Calculated properties

At the HSE06 hybrid DFT level, ordered CuIn₀.₇₅Al₀.₂₅Se₂ (P1) shows a calculated bandgap of 1.11 eV. When CuIn0.75Al0.25Se2 (alloy, I-42d) is measured, the band gap is 1.2 eV (film, optical transmission).
According to HSE06 with spin-orbit coupling, laitakarite (Bi₄Se₃) (R-3m) has a calculated bandgap of 0.00 eV.
At the DD-r²SCANH with spin-orbit coupling level, Bi6UO12 (R-3) shows a calculated bandgap of 3.30 eV.
At the r²SCAN+rVV10 level, La2YO3 (P-3m1) shows a calculated bandgap of 0.00 eV.
According to HSE06 hybrid DFT, Cu₂CdSiSeS₃ (Cm) has a calculated bandgap of 2.13 eV.
At the an optimally tuned hybrid with spin-orbit coupling level, AgCdInS3 (Cm) shows a calculated bandgap of 1.60 eV.
According to HSE06 hybrid DFT, Sc₂GaTe (C2/m) has a calculated bandgap of 0.00 eV.
According to HSE06 hybrid DFT, SmBiO4 (C2/c) (remark: 4f levels left out) has a calculated bandgap of 2.24 eV.
According to HSE06 hybrid DFT, Cu₂P₇ (C2/m) has a calculated bandgap of 1.28 eV.
According to HSE06+D3, Bi₂SnTe₄ (R-3m) has a calculated bandgap of 0.61 eV.
According to r²SCANh, Ag₄In₄PoO₄(SeO₄)₇ (Cm) has a calculated bandgap of 1.42 eV.
According to HSE06 hybrid DFT, BaGa₂I₆ (R3) has a calculated bandgap of 3.46 eV.
At the r²SCANh level, Ca₈Ta₁₁PO₃₈ (P2) shows a calculated bandgap of 4.09 eV.
At the HSE06 hybrid DFT level, ScI₃ (P6₃/mmc) shows a calculated bandgap of 2.31 eV.
At the r²SCAN+rVV10 level, Sr₃Co₂O₆ (R-3c) shows a calculated bandgap of 0.38 eV.
At the DD-RSH-CAM with spin-orbit coupling level, Ba2CdAs2 (Cmc21) shows a calculated bandgap of 1.15 eV.